DFT results

SevenNet-0 (machine-learned potential) run on ordered Sn0.5Si0.5O2 (No. 119) finished: ΔH_f = -1.9 eV atom⁻¹
DFT (PBEsol) run on Pt2NiCu3 (Cm), -2% biaxial strain in the (001) plane finished: lattice parameter a = 13.00 Å, b-axis lattice constant = 2.613 Å, c-axis length = 4.490 Å, D_calc = 14.49 g/cm3, mean NN distance = 2.494 Å, shortest Ni–X distance (X in the first shell) = 2.465 Å
HSE06@PBE run on ordered Mg0.5Zn0.5O (No. 156) finished: calculated min. direct gap = 3.417 eV; vs experiment: Mg0.5Zn0.5O (alloy, P63mc): band gap 4.5 eV (film)
HSE06@PBE run on gallium aluminum nitride (Ga2AlN3) (No. 156), pressure: 3 GPa finished: calculated E_gap = 3.8 eV; vs experiment: Ga2AlN3 (alloy, P63mc): band gap 4.09 eV (film, photoluminescence peak)
RPBE run on ordered Sn0.125Si0.875C (No. 156), +1.6% (0001) biaxial strain, out-of-plane dimension fixed finished: calculated min. direct gap = 2.808 eV
DFT (PBEsol) run on HfW2S3Se3, sheet, +1% equibiaxial in-plane strain finished: strain-induced change in total energy = 2.763 meV per atom, avg. in-plane σ_2D (tension > 0) = 1.368 N/m
rVV10 run on lithium titanium selenide (LiTi3Se6) (No. 164) (remark: doubtful: it includes the strain energy of another functional's geometry) finished: ΔH_f = -1.1 eV atom⁻¹
DFT (PBEsol) run on hafnium nitride (HfN) (No. 194), pressure: 10 GPa finished: calculated E_gap = 0.0 eV; vs experiment: HfN (Fm-3m) at ambient pressure: band gap 0 eV (a metal, no gap)